Calculated properties

formula; symmetry; case; theory; remark; result; measured
SnZrHfS₆; Cm, monoclinic; (001)-plane biaxial strain: -1%; HSE06+D3(BJ); -; "computed lowest direct band-gap energy E_dir 1.934 eV; E(ε) − E(0) 2.359 meV per atom; direction-averaged in-plane stress σip (positive for tension) -1.794 GPa"; -
AlCdSbSe; R3m, rhombohedral; (0001)-plane biaxial strain: -1%; optB88-vdW; -; computed lowest direct band-gap energy E_dir 0.426 eV; -
BaAu2O4; I41/a; +2.4% uniaxial strain along [001]; HSE06 hybrid DFT; -; computed lowest direct band-gap energy E_dir 2.967 eV; -
alpha-magnesium sesquicarbide; -; under +4.5% shear between [001] and [010]; HISS; -; computed lowest direct band-gap energy E_dir 3.882 eV; -
PbTiO3; Imma; on the lattice of PbHfO3; DD-r2SCANH; -; computed lowest direct band-gap energy E_dir 3.225 eV; -
diamond-cubic Ge; Fd-3m; -; HSE06 hybrid DFT; -; computed lowest direct band-gap energy E_dir 0.892 eV; -
CdHgS2; Pmc21; -; HSE03; -; computed lowest direct band-gap energy E_dir 1.091 eV; -
CdScCsBr₆; P312, trigonal; constrained to the CsScCdCl₆ lattice; GW (G₀W₀@r2SCAN); -; computed lowest direct band-gap energy E_dir 5.812 eV; -
Ba2Bi2O5; P21/c; -; LAK; -; computed lowest direct band-gap energy E_dir 2.582 eV; -
RbKAuP; P21/m; -; DD-RSH-CAM; -; computed lowest direct band-gap energy E_dir 2.026 eV; -
InCdAsS; R3m, rhombohedral; -; r2SCAN+D4; -; computed lowest direct band-gap energy E_dir 0.518 eV; -
strontium fluorosilicate; R3̄, rhombohedral; constrained to the CaSiF₆ lattice; DD-RSH-CAM; -; computed lowest direct band-gap energy E_dir 15.20 eV; -
ZnMg₅S₂Te₄; P3m1, trigonal; (0001)-plane biaxial strain: +2.4%; GLLB-SC; -; computed lowest direct band-gap energy E_dir 3.067 eV; -
tungsten(VI) oxide; Im3̄, cubic; -; HSE06 hybrid DFT; doubtful; computed lowest direct band-gap energy E_dir 1.744 eV; WO3 (P21/c): smallest direct gap = 3.5 eV (direct optical gap, photoelectrochemical)
Sc₄SnTe₇; P3̄m1, trigonal; -; HSE06 hybrid DFT; -; computed lowest direct band-gap energy E_dir 1.325 eV; -
sulphur trioxide; P2₁/c, monoclinic; (010)-plane biaxial strain: +1%; PBE0-1/3; -; computed lowest direct band-gap energy E_dir 9.323 eV; -
BiSnO₂Cl; I4mm, tetragonal; constrained to the SnBiO₂Br lattice; HSE06 hybrid DFT; -; computed lowest direct band-gap energy E_dir 2.693 eV; -
In₂ScYN₄; C2/m, monoclinic; (001)-plane biaxial strain: +1.2%; r2SCAN meta-GGA; -; computed lowest direct band-gap energy E_dir 2.290 eV; -
ordered ZnS₀.₈Te₀.₂; I4̄, tetragonal; -; mBEEF; -; computed lowest direct band-gap energy E_dir 2.576 eV; -
NiScAs; F4̄3m, cubic; (001)-plane biaxial strain: -0.5%; GGA-PBEsol; -; computed lowest direct band-gap energy E_dir 1.299 eV; -
lead metaantimonate; C2/m, monoclinic; -; PBEsol+U; -; computed lowest direct band-gap energy E_dir 1.859 eV; -
PdCaP₂O₆; R3, rhombohedral; -; HISS; -; computed lowest direct band-gap energy E_dir 3.726 eV; -
Cu₂SrO₂; I4₁/amd, tetragonal; -; mTASK; doubtful: the run may have ended in a false, metastable or unconverged electronic or spin state; computed lowest direct band-gap energy E_dir 2.322 eV; optical gap = 3.34 eV (at an unstated temperature, by spectroscopic ellipsometry, on a polycrystal)
ScInO₃; R32, rhombohedral; -; HSE06 hybrid DFT; -; computed lowest direct band-gap energy E_dir 4.741 eV; -
AlBP2; R3m; -; DFT-LDA; -; computed lowest direct band-gap energy E_dir 1.497 eV; -
AuRb₂I; Fm3̄m, cubic; -; GGA-PBEsol; -; computed lowest direct band-gap energy E_dir 2.786 eV; -
Ga5As4Sb; Imm2; -; HSE06 hybrid DFT; -; computed lowest direct band-gap energy E_dir 0.955 eV; -
ordered Mg₀.₅Zn₀.₅Se; R3m, rhombohedral; -; WC; -; computed lowest direct band-gap energy E_dir 1.510 eV; -
TlCs₃F₄; R3m, rhombohedral; (0001)-plane biaxial strain: +2%; HSE06 hybrid DFT; -; "computed lowest direct band-gap energy E_dir 5.810 eV; E(ε) − E(0) 2.000 meV per atom; direction-averaged in-plane stress σip (positive for tension) 0.576 GPa"; -
NaInZrF6; P312; on the lattice of NaInTiF6; GW (G₀W₀@HSE06); -; computed lowest direct band-gap energy E_dir 7.342 eV; -
ordered PbS₀.₂₅Te₀.₇₅; C2/m, monoclinic; -; r2SCAN0; -; computed lowest direct band-gap energy E_dir 1.919 eV; -
CaZr2TeO8; Cmmm; +3% biaxial strain in the (001) plane; GGA-PBEsol; -; computed lowest direct band-gap energy E_dir 2.128 eV; -